{"compound": "Mo3Rh", "space_group": "Pm-3n", "method": "HSE06", "computed band gap [eV]": 0.00}
{"compound": "Cu3Al", "space_group": "P63/mmc", "method": "HSE06", "computed band gap [eV]": 0.00}
{"compound": "Mg2SbPO6", "space_group": "Cmcm", "method": "r2SCAN", "computed band gap [eV]": 3.82}
{"compound": "Sc3ZnO", "space_group": "Pm-3m", "method": "HSE06", "computed band gap [eV]": 0.00}
{"compound": "Au2GaSn2(0 1 0)", "space_group": "Cmc21", "system": "slab thickness = 6.5 Å", "method": "HSE06", "computed band gap [eV]": 0.00}
{"compound": "NpAs2", "space_group": "P4/nmm", "system": "(100) surface, 9.8 Å film", "method": "PBEsol+SOC", "computed band gap [eV]": 0.00}
{"compound": "Cu8Sb", "system": "(110)-oriented slab, thickness ≈ 11 Å, Mn substituted for the outermost Cu", "method": "HISS", "computed band gap [eV]": 0.00}
{"compound": "SrNbO3", "space_group": "R-3c", "system": "(11-20) surface, 11.4 Å film", "method": "r2SCAN", "computed band gap [eV]": 0.00}
{"compound": "ScGaAl2O6(10-10)", "space_group": "P-3m1", "system": "slab thickness = 5.4 Å", "method": "vdW-DF2", "computed band gap [eV]": 2.17}
{"compound": "ordered GeSe0.75Te0.25", "space_group": "P21/m", "method": "GW (G0W0 from PBEsol)", "computed band gap [eV]": 0.91}
{"compound": "Bi2Ti2O7(1 1 0)", "space_group": "C2/m", "system": "slab thickness = 16.7 Å", "method": "HSE06", "computed band gap [eV]": 3.74, "experiment": "bulk Bi2Ti2O7 (pyrochlore, Fd-3m): band gap = 2.8 eV (approximate)"}
{"compound": "Ge2Mg2Se2STe", "space_group": "Cm", "method": "HSE06", "computed band gap [eV]": 1.17}
{"compound": "Bi2In2Sb2Se9", "space_group": "C2/m", "method": "r²SCAN+D3(BJ)", "computed band gap [eV]": 0.52}
{"compound": "Cd3SSeTe(1 0 0)", "space_group": "Imm2", "system": "slab thickness = 8.7 Å", "method": "WC", "computed band gap [eV]": 1.14}
{"compound": "MgYGe(0 0 1)", "space_group": "I4/mmm", "system": "slab thickness = 15.1 Å", "method": "HSE06", "computed band gap [eV]": 0.00}
{"compound": "YPdAs", "system": "(100)-oriented slab, thickness: approx. 14 Å, indexing: ordered cell, substitution: Lu for outermost Y", "method": "PBEsol", "computed band gap [eV]": 0.00}
{"compound": "TaRuRhGe(1 0 0)", "space_group": "I-4m2", "system": "slab thickness = 6.0 Å", "method": "HSE12s+SOC", "computed band gap [eV]": 0.00}
{"compound": "Ti3Ni(0 0 1)", "space_group": "Cmcm", "system": "slab thickness = 4.1 Å", "method": "vdW-DF2", "computed band gap [eV]": 0.00}
{"compound": "ZrSnTe4(1 1 0)", "space_group": "Imma", "system": "slab thickness = 11.2 Å", "method": "HSE06", "computed band gap [eV]": 0.50}
{"compound": "TiNb2C", "space_group": "P63/mmc", "system": "(10-10) surface, 5.3 Å film", "method": "PBEsol", "computed band gap [eV]": 0.00}
{"compound": "post-perovskite MgGeO3(1 1 0)", "system": "slab thickness = 5.4 Å", "method": "HISS+SOC", "computed band gap [eV]": 4.89, "experiment": "bulk MgGeO3 (Pbca): optical gap = 5.68 eV (polycrystal, 295 K, diffuse reflectance)"}
{"compound": "BiBr3", "space_group": "P21/c", "system": "sheet, 2 layers", "method": "optB88-vdW", "computed band gap [eV]": 2.82}
{"compound": "Ti6CuSe2", "space_group": "P-62m", "method": "HSEsol+SOC", "computed band gap [eV]": 0.00}
{"compound": "BaRhGe3", "space_group": "I4mm", "method": "PBEsol+DMFT", "computed band gap [eV]": 0.00}
{"compound": "TiAl(0 0 1)", "space_group": "I41/amd", "system": "slab thickness = 6.6 Å", "method": "MS-B86bl", "computed band gap [eV]": 0.00, "experiment": "bulk TiAl (phase not stated): band gap = 0 eV (metallic, no gap)"}
{"compound": "SrHfO3", "space_group": "Ima2", "method": "LDA", "computed band gap [eV]": 3.08, "experiment": "SrHfO3 (cubic perovskite, Pm-3m): band gap = 6.1 eV"}
{"compound": "NaO3", "space_group": "Imm2", "method": "rev-vdW-DF2", "computed band gap [eV]": 0.00}
{"compound": "InGaSe3", "space_group": "C2/m", "system": "2D slab, thickness of 2 layers", "method": "HSE06+D3(BJ)", "computed band gap [eV]": 1.73}
{"compound": "Ru5Co", "space_group": "R32", "method": "PBEsol", "computed band gap [eV]": 0.00}
{"compound": "Zr2Ta2MoC5(0 1 0)", "space_group": "Imm2", "system": "slab thickness = 6.8 Å", "method": "HISS", "computed band gap [eV]": 0.00}
{"compound": "SrCuSn2(0 0 1)", "space_group": "Cmcm", "system": "slab thickness = 9.0 Å", "method": "HSE06", "computed band gap [eV]": 0.00}
{"compound": "TaRh6Pt5", "space_group": "Cmmm", "method": "LDA", "computed band gap [eV]": 0.00}